First-principles data

At the LAK level, TiB (space group Pnma) (remark: doubtful: it includes the strain energy of another functional's geometry) shows a ΔHf of -0.87 eV per atom. As measured, TiB (Pnma) has a formation enthalpy of -167.2 kJ/mol, or -0.8665 eV/atom (SHS calorimetry).
At the r2SCAN level, Pd3In (space group Pm-3m, no. 221) shows a ΔHf of -0.48 eV per atom. Measurements on Pd3In (I4/mmm) find a formation enthalpy of -212.6 kJ/mol (powder, 320 K, liquid-tin solution calorimetry).
At the BLYP level, Cd3MgSe2S2 (space group R3m, no. 160) (2 + 2 superlattice) (remark: doubtful: it includes the strain energy of another functional's geometry) shows a ΔHf of -0.92 eV per atom.
According to r2SCAN, Rb2Pb2AsBi (space group P3m1, no. 156) has a ΔHf of -0.41 eV per atom.
According to SevenNet-l3i5 (machine-learned potential), VPd2 (space group Immm, no. 71) has a ΔHf of -0.27 eV per atom.
At the RPA@r²SCAN level, Hf2ZrN (space group Cmmm, no. 65) shows a ΔHf of -0.96 eV per atom.
At the SCAN level, CaCoRuSiGe (space group P4mm, no. 99) (2 + 2 superlattice) (remark: doubtful: it includes the strain energy of another functional's geometry) shows a ΔHf of -0.56 eV per atom.
According to LAK, L12 TiPt3 (space group Pm-3m) (remark: doubtful: it includes the strain energy of another functional's geometry) has a ΔHf of -0.87 eV per atom.
According to LDA, YGaSiGe (space group P4/mmm, no. 123) (1 + 1 superlattice) (remark: doubtful: it includes the strain energy of another functional's geometry) has a ΔHf of -0.47 eV per atom.
According to PBEsol, MnFe3Co3Pt (space group Pm) (2 + 2 superlattice) has a ΔHf of 0.05 eV per atom.
At the r2SCAN level, HfTiO (space group P2/m, no. 10) (1 + 1 superlattice) shows a ΔHf of -1.94 eV per atom.
At the PET-MAD-S 1.6 (machine-learned potential) level, Ba2Ga6SiGe (space group Aem2, no. 39) (2 + 2 superlattice) shows a ΔHf of -0.45 eV per atom.
According to PET-MAD-S 1.6 (machine-learned potential), Sr3MgSe2S2 (space group P4mm, no. 99) (4 + 4 superlattice) has a ΔHf of -2.14 eV per atom.
According to vdW-DF, NaCaSb (space group F-43m, no. 216) (remark: doubtful: it includes the strain energy of another functional's geometry) has a ΔHf of -0.87 eV per atom.
At the r2SCAN level, HfCoB3 (space group Cmcm, no. 63) shows a ΔHf of -0.67 eV per atom.
According to AM05, La2MgPb (space group Fm-3m, no. 225) has a ΔHf of -0.38 eV per atom.
At the rSCAN level, HfZrTi2Ge2 (space group P4mm) (1 + 1 superlattice) (remark: doubtful: it includes the strain energy of another functional's geometry) shows a ΔHf of -0.78 eV per atom.
According to PBEsol+D3, BaLi2O2 (space group I4_1/amd, no. 141) (remark: doubtful: it includes the strain energy of another functional's geometry) has a ΔHf of -1.98 eV per atom.
According to LDA, BaMg2AuZn (space group I4mm, no. 107) (remark: doubtful: it includes the strain energy of another functional's geometry) has a ΔHf of -0.38 eV per atom.
According to SG4, Hf2ZrTiN2 (space group Pm, no. 6) (1 + 1 superlattice) (remark: doubtful: it includes the strain energy of another functional's geometry) has a ΔHf of -1.30 eV per atom.
According to r2SCAN, Hf2Fe3As2 (space group R3m, no. 160) has a ΔHf of -0.28 eV per atom.
At the PBEsol level, MnPt4Ni3 (space group I4/mmm) shows a ΔHf of -0.18 eV per atom.
According to r2SCAN, ErPS4 (space group I4_1/amd, no. 141) has a ΔHf of -1.04 eV per atom.
According to r2SCAN, L21 TiFe2Al has a ΔHf of -0.28 eV per atom.
At the r2SCAN level, SrMgNiPdSi2 (space group P2/c) (2 + 2 superlattice) shows a ΔHf of -0.60 eV per atom.
According to SevenNet-0 (machine-learned potential), ZrTa2NiSi4 (space group Pm, no. 6) has a ΔHf of -0.56 eV per atom.
At the WC level, BiSbO4 (space group I41/a) (remark: doubtful: it includes the strain energy of another functional's geometry) shows a ΔHf of -1.17 eV per atom.
At the r2SCAN level, AgPtCu2 (space group P2/c) (4 + 4 superlattice) shows a ΔHf of -0.01 eV per atom.
According to TM, CaCu2O3 (space group Pmmn, no. 59) (remark: doubtful: it includes the strain energy of another functional's geometry) has a ΔHf of -1.39 eV per atom.
According to MS2, SrCaAg2AsP (space group P3m1, no. 156) (1 + 1 superlattice) (remark: doubtful: it includes the strain energy of another functional's geometry) has a ΔHf of -0.75 eV per atom.
At the r2SCAN level, Ru2CoNi2Al3 (space group R3m) (remark: doubtful: it includes the strain energy of another functional's geometry) shows a ΔHf of -0.50 eV per atom.
At the r2SCAN level, Zn2Hg4TeSSe4 (space group Cm, no. 8) (2 + 2 superlattice) shows a ΔHf of -0.40 eV per atom.